compound & space group & system & functional & result & expt. \\
\hline
orthorhombic disilicon dinitride oxide (Si2N2O) & Cmc21 & - & PBE0@PBE & calculated band gap 7.3 eV & - \\
trigonal RuWN2 & P3m1 & - & PW91 & density of states within about 0.4 eV of the Fermi level 0.538 states/eV per atom & - \\
rhombohedral TiPbCSe & R3m & - & rev-vdW-DF2 & volume 25 Å³ per atom & - \\
tetragonal ZrHfSi2O8 & I-4m2 & (001) biaxial strain, ε = -4.5% & DFT (PBEsol) & volume 10 Å³ per atom & - \\
monoclinic Ti2AgNaRb2O6 & C2 & [001], [010] shear strain component = +4.5% & PET-OMAD-S (machine-learned potential) & energy relative to the unstrained cell 1.959 meV/atom; shear stress 1.123 GPa & - \\
cubic mercury sulfide (HgS) & F-43m & at the lattice parameters of HgSe & B3LYP & calculated band gap 0.5 eV & HgS (F-43m): optical gap 0.54 eV (film, absorption edge from transmission and reflection) \\
tetragonal Al2ScGaO6 & I-42m & - & MACE-MPA-0 (machine-learned potential) & volume 10 Å³ per atom & - \\
8H-zinc sulphide & - & - & DFT (PBEsol) & hole mass (harmonic mean over directions) 0.388 m_e & ZnS (phase not stated): hole mass 0.58 m_e (300 K, zincblende and wurtzite not distinguished) \\